DFT results

Crystal  Space group  Method  Result  lab value
CsTl2InCl6  R-3  r2SCAN+rVV10  electrons per atom (filled shells, Cs 5p) 6.0; band centre from the valence band top (filled shells, Cs 5p) -6.42 eV; electrons per atom (filled shells, Tl 6s) 1.9; band centre from the valence band top (filled shells, Tl 6s) -2.84 eV; electrons per atom (filled shells, Tl 6p) 0.7; electrons per atom (filled shells, In 5s) 0.8  -
Er-Cu-Au compound ErCu₄Au  F4̄3m  r2SCAN  states at the Fermi level per eV per atom of its element (Er 5d) 0.97; states at the Fermi level per eV per atom of its element (Cu 3d) 0.18; states at the Fermi level per eV per atom of its element (Au 5d) 0.039  -
InCr3Te3  P63/m  r2SCAN shifted to the HSE06 gap  refractive index at 589 nm (across c) 3.47; refractive index at 589 nm (along c) 3.49  -
Rb₃Y₂(BO₃)₃  Pna2₁  r2SCAN  mean Bader basin volume (Rb) 24.8 Å³; mean Bader basin volume (Y) 12.5 Å³; mean Bader basin volume (B) 1.6 Å³; mean Bader basin volume (O) 16.7 Å³  -
Fe-Ni-Rh-Ga compound FeNiRhGa  F4̄3m  r2SCAN  magnetisation 0.96 T; spin polarisation at Fermi level -60 %  -
CaV2O6  C2/m  r2SCAN  bulk modulus 34 GPa  bulk modulus = 49.1 GPa (powder, high-pressure synchrotron X-ray diffraction)
(NO₂)AsF₆  C2/m  r2SCAN+SOC  r2SCAN gap with the coupling 4.15 eV  -
Rb2CdGaSb2  Ibam  r2SCAN+rVV10  mean Bader basin volume (Rb) 31.2 Å³; mean Bader basin volume (Cd) 24.2 Å³; mean Bader basin volume (Ga) 21.6 Å³; mean Bader basin volume (Sb) 46.3 Å³  -
MnRhSn  P63/mmc  r2SCAN  elastic constant (C11) 232 GPa; elastic constant (C12) 161 GPa; elastic constant (C13) 65.9 GPa; elastic constant (C33) 228 GPa; elastic constant (C44) 26.1 GPa  -
Mg-Ag-In compound MgAg₁₂In₃  P4/mmm  r2SCAN  elastic constant (C11) 106 GPa; elastic constant (C12) 83.8 GPa; elastic constant (C13) 85.6 GPa; elastic constant (C33) 102 GPa; elastic constant (C44) 45.2 GPa; elastic constant (C66) 38.7 GPa  -
C₁₂H₁₀Mn₂N₄O₁₀  P2₁/c  r2SCAN+rVV10  volume 10.0 Å³ per atom  -
sodium plutonium tantalum sulfide (Na₃Pu₃TaS₈)  R3̄m  r2SCAN  nearest neighbours (Ta–S) 2.50 Å; nearest neighbours (Pu–S) 2.79 Å; nearest neighbours (Na–S) 2.88 Å  -